Computed values

Ni2B (I4/mcm) / HSE06 hybrid DFT / bulk modulus K at the HSE06 level: 270 GPa / elastic shear modulus μ at the HSE06 level: 106 GPa / HSE06 Young's modulus: 281 GPa [lab value: bulk modulus 236.8 GPa (powder, high-pressure X-ray diffraction)]